First-principles data

## Rh2Pr2Ge in C2/c, no. 15
DFT (r2SCAN) results
atomic volume: 21 A^3/atom

## MnSrO2I in Cmcm, no. 63
r²SCAN+U results
computed min. direct gap: 2.55 eV

## Ir2Ca3Ge3 in Cmcm, no. 63
DFT (r2SCAN) results
magnetic moment: 0.0 Bohr magnetons per atom

## HfSb in P6_3/mmc, no. 194
DFT (r2SCAN) results
shear modulus G: 48 GPa
Young's modulus E: 126 GPa

## Sr2GaSbO6 in I4/m
hybrid DFT (HSE06) results
computed electronic band gap: 3.3 eV
experiment: band gap 3.83 eV (B-site ordered tetragonal double perovskite, powder, 300 K, diffuse reflectance)

## V2In in I4/mmm
r²SCAN+rVV10 results
incompressibility: 94 GPa

## V4CrFe3O16 in C2, no. 5
r²SCAN+U results
computed min. direct gap: 2.12 eV

## BeSiP2 in I-42d
a thermal average over PBEsol's bands (fitted to HSE06's, with spin-orbit coupling) results
valence-band conductivity effective mass based on HSE06 bands: 0.490 m₀

## NbRbSe3 in Cmc2_1, no. 36
r²SCAN+rVV10, from the Fermi surface results
mean intraband plasma frequency: 0.47 eV

## MnPt2Si in Cmcm, no. 63
DFT (r2SCAN) results
crystallographic density Dx: 13.17 g/cm3
energy relative to competing phases: 2 meV/atom
atomization energy per atom: 5.54 eV/atom
density of states at the Fermi energy: 0.23 per eV per atom

## Pt2HfCa in Fm-3m, no. 225
DFT (r2SCAN) results
shear modulus G: 35 GPa
Young's modulus E: 96 GPa

## Nb3Ba2KO9 in P-3m1, no. 164
DFT (PBEsol) results
ω_log: 39.9 meV
product λ⟨ω²⟩ of EPC constant and mean square phonon frequency: 434 meV²

## AgInW2O8 in P2/c
hybrid DFT (HSE06) results
remark: without LO-TO splitting
highest optical phonon frequency at Γ: 993 cm^-1

## sodium chromium pyrophosphate in C2, no. 5, (22-1) surface plane
r²SCAN+U results
remark: may be polar
γ_surf: 1.1 J m⁻²

## CuNbSi2 in P4/nmm, no. 129, (102) surface plane
DFT (r2SCAN) results
electron work function: 4.5 eV

## TlPd7 in Fm-3m, no. 225
DFT (r2SCAN) results
atomic volume: 16 A^3/atom

## Sn7Os3 in Im-3m, no. 229
r²SCAN, for the best-conducting or the mean polarisation results
remark: above a zero of ε1 at 1.46 eV that is too damped to count
Epl of the lowest plasmon mode (best-conducting or average polarization): 16.95 eV

## CaIn5O8 in F-43m
phonons alone in r²SCAN, at 300 K results
electron MFP at room temperature (r²SCAN, incl. SOC correction if any): 3.1 nm
ρph(300 K): 162.44 μΩ cm

## LaAsP4 in P2_1/m, no. 11, (10-1) surface plane
DFT (r2SCAN) results
γ_surf: 0.7 J m⁻²

## hexagonal Al4SiC4
a photodiode's simulation (drift-diffusion, with HSE06's gap and carriers and r²SCAN+rVV10's spectrum) results
remark: for evenly absorbed light, since the calculation absorbs none
photodetector bandwidth: 10.92 GHz
saturation photocurrent per unit area: 4826.7 A/cm²

## Cd2Zr3O in P4_132, no. 213, (110) surface plane
r²SCAN+rVV10 results
γ_surf: 1.7 J m⁻²

## Sc2GeTe4 in C2/m, no. 12
hybrid DFT (HSE06) results
computed electronic band gap: 0.8 eV

## Al2GaTi in I4/mmm, no. 139, (001) surface plane
DFT (r2SCAN) results
γ_surf: 1.8 J m⁻²

## Al4FeMn in P4/mmm, no. 123, j: 0.3, double counting: fixed, bands: r2scan, kelvin: 600
r²SCAN+DMFT at 600 K with J = 0.3 eV and a fixed double counting, paramagnetic, with an assumed rate for phonons results
remark: with mostly assumed scattering
DMFT-calculated dc resistivity in the PM phase at 600 K: 201 μΩ cm